| formula | space group | case | experimental value | method | remark | result |
|---|---|---|---|---|---|---|
| inverse spinel nickel manganite | Imma | - | - | DFT (PBEsol) | - | maximum site-projected spin moment 3.811 μB |
| VMo2Se6 | Cm | sheet, 1L nanosheet | - | HSE06 hybrid DFT | - | maximum site-projected spin moment 1.333 μB |
| Ni3Mn (0001) | P63/mmc | 6.1 Å thick | - | r2SCAN+rVV10 | - | maximum site-projected spin moment 3.920 μB |
| Ce2GeBr2 | P-3m1 | - | - | HSE12 | - | maximum site-projected spin moment 0.980 μB |
| NiTiBaAs2 (100) | I-4m2 | 6.0 Å thick | - | HSE06 hybrid DFT | - | maximum site-projected spin moment 0.730 μB |
| MnV2Br6 | C2/m | - | - | optB86b-vdW | not the ground state | maximum site-projected spin moment 4.403 μB |
| delafossite CuLaO2 | R-3m | vanadium incorporated on the Cu sublattice, 1 out of 8 | - | r2SCAN meta-GGA | doubtful: differences from other cells or methods may come from unequal k-meshes, smearings or other settings | maximum site-projected spin moment 1.482 μB |
| V2CaO5 | Pmmn | - | - | Hartree-Fock | not the ground state | maximum site-projected spin moment 1.090 μB |
| TiHfV4O10 | Amm2 | - | - | TASK | - | maximum site-projected spin moment 1.969 μB |
| Fe2Cs2IBr5 | Cm | - | - | SCAN+rVV10 | - | maximum site-projected spin moment 3.434 μB |
| MnSr2TeO6 (100) | I4/m | 11.2 Å thick | - | HISS | not the ground state | maximum site-projected spin moment 3.467 μB |
| perovskite gadolinium nickelate | Pnma | S incorporated on the O sublattice (S(O)) (4-fold site), 1 out of 24 | - | HSE06 hybrid DFT | - | maximum site-projected spin moment 6.948 μB |
| Rh2MnS4 | I41/amd | - | - | r2SCAN+rVV10 | - | maximum site-projected spin moment 4.140 μB |
| V2MnBaK2O8 | P-3m1 | neutral vanadium monovacancy (v(V)), 28-atom host supercell | - | r2SCAN+rVV10 | doubtful: the result may have an error that comes from the set-up or the analysis | maximum site-projected spin moment 2.895 μB |
| Mg2GeO4 | Imma | Nb substituting for Ge, 1 in 4 | - | r2SCAN meta-GGA | doubtful: differences from other cells or methods may come from unequal k-meshes, smearings or other settings | maximum site-projected spin moment 0.518 μB |
| wurtzite silicon carbide | - | Au incorporated on the Si sublattice (Au(Si)), 1 out of 36 | - | r2SCAN+D3(BJ) | - | maximum site-projected spin moment 0.429 μB |
| potassium ferrite (KFeO2) | I-42d | - | KFeO2 (Pbca): ordered moment = 3.91 μB (for Fe) | PBEsol+SOC | - | maximum site-projected spin moment 3.448 μB; magnitude of the largest atomic orbital magnetic moment 0.019 μB |
| InMoO4 | P21/c | - | - | DFT (PBEsol) | doubtful: differences from other cells or methods may come from unequal k-meshes, smearings or other settings | maximum site-projected spin moment 0.565 μB |
| TaMn4Al3 | P4/mmm | (110) surface, 6.3 Å film | - | DFT (PBEsol) | - | maximum site-projected spin moment 2.843 μB |
| Gd2CuO4 | Cmce | - | - | HSE06 hybrid DFT | - | maximum site-projected spin moment 6.916 μB |
| HNiOCl (11-20) | P63mc | 8.3 Å thick | - | r2SCAN meta-GGA | - | maximum site-projected spin moment 1.658 μB |
| potassium manganese chloride (KMnCl3) | P21/m | (001) face, 8.0 Å thick | - | r2SCAN meta-GGA | not the ground state | maximum site-projected spin moment 4.427 μB |
| RuLi2Na2O4 | C2/m | - | - | r2SCAN+rVV10 | not the ground state | maximum site-projected spin moment 1.269 μB |
| CrKSeTe (11-20) | R3m | 5.9 Å thick | - | HSE06 hybrid DFT | - | maximum site-projected spin moment 3.586 μB |